Computed values

V8S7 (#6)
functional: DFT-r2SCAN
shear modulus μ: 59 GPa
Young's modulus: 145 GPa

In2GaAs3 (#156)
functional: DFT-r2SCAN
shear modulus μ: 33 GPa
Young's modulus: 83 GPa

α-Fe2O3 (R-3c)
functional: DFT-r2SCAN
shear modulus μ: 87 GPa
Young's modulus: 230 GPa
experiment: shear modulus 91 GPa (hematite, 298 K, isotropic average), Young's modulus 228 GPa (298 K)

Co3Ir (#194)
functional: DFT-r2SCAN
shear modulus μ: 87 GPa
Young's modulus: 234 GPa

Mn4Sb2O9 (#165)
functional: r2SCAN+U
shear modulus μ: 58 GPa
Young's modulus: 154 GPa

BaLaZr3Ru2SnS (#129)
functional: DFT-r2SCAN
shear modulus μ: 41 GPa
Young's modulus: 106 GPa

LaPrSn6 (#123)
functional: DFT-r2SCAN
shear modulus μ: 25 GPa
Young's modulus: 66 GPa

Co8Ge (#139)
functional: DFT-r2SCAN
shear modulus μ: 85 GPa
Young's modulus: 223 GPa

LiPt3Si6 (Immm)
functional: DFT-r2SCAN
shear modulus μ: 29 GPa
Young's modulus: 81 GPa

Ta3NbSi2 (Cmmm)
functional: DFT-PBEsol
shear modulus μ: 116 GPa
Young's modulus: 297 GPa

ThMg7B16 (#191)
functional: DFT-r2SCAN
shear modulus μ: 114 GPa
Young's modulus: 274 GPa

Gd8CuGa7O24 (#14)
functional: DFT-r2SCAN
shear modulus μ: 89 GPa
Young's modulus: 232 GPa

NiTi2O6 (P42/mnm)
functional: DFT-r2SCAN
shear modulus μ: 105 GPa
Young's modulus: 274 GPa

ordered Mg1.5Hg0.5SnSe4 (#12)
functional: r2SCAN+rVV10
shear modulus μ: 25 GPa
Young's modulus: 63 GPa

Ta4SiB5 (#63)
functional: DFT-r2SCAN
shear modulus μ: 220 GPa
Young's modulus: 525 GPa

ordered Ge0.125Si0.875 (#55)
functional: r2SCAN+rVV10
shear modulus μ: 61 GPa
Young's modulus: 150 GPa

HoNi4Au (#216)
functional: DFT-r2SCAN
shear modulus μ: 74 GPa
Young's modulus: 194 GPa

La3ZnO6 (Cmc21)
functional: DFT-r2SCAN
shear modulus μ: 37 GPa
Young's modulus: 99 GPa

K9Ga25As20 (#215)
functional: r2SCAN+rVV10
shear modulus μ: 34 GPa
Young's modulus: 84 GPa

PuO2(SO4) (#12)
functional: r2SCAN+rVV10
shear modulus μ: 18 GPa
Young's modulus: 46 GPa

NaLi6CaCo10Al12 (#99)
functional: DFT-r2SCAN
shear modulus μ: 24 GPa
Young's modulus: 61 GPa

Ba5Au6 (Cmmm)
functional: DFT-r2SCAN
shear modulus μ: 15 GPa
Young's modulus: 39 GPa

LiAlTe2 (Pna21)
functional: r2SCAN+rVV10
shear modulus μ: 14 GPa
Young's modulus: 37 GPa

Co2VGa (#225)
functional: DFT-r2SCAN
shear modulus μ: 108 GPa
Young's modulus: 277 GPa

Cs7Ca2H11 (C2/m)
functional: r2SCAN+rVV10
shear modulus μ: 8 GPa
Young's modulus: 21 GPa

MgPdUO6 (#149)
functional: DFT-r2SCAN
shear modulus μ: 56 GPa
Young's modulus: 147 GPa

CaBi4O9 (#147)
functional: r2SCAN+rVV10
shear modulus μ: 17 GPa
Young's modulus: 47 GPa

CdBe4Te5 (#82)
functional: r2SCAN+rVV10
shear modulus μ: 34 GPa
Young's modulus: 84 GPa

LiAsTeO6 (#150)
functional: r2SCAN+rVV10
shear modulus μ: 80 GPa
Young's modulus: 201 GPa

Mg14Rh6IrCu21 (P1)
functional: DFT-r2SCAN
shear modulus μ: 49 GPa
Young's modulus: 129 GPa

ScZrRu4Al4 (#65)
functional: DFT-r2SCAN
shear modulus μ: 98 GPa
Young's modulus: 248 GPa

Ga2Hf5N3 (#166)
functional: DFT-r2SCAN
shear modulus μ: 122 GPa
Young's modulus: 300 GPa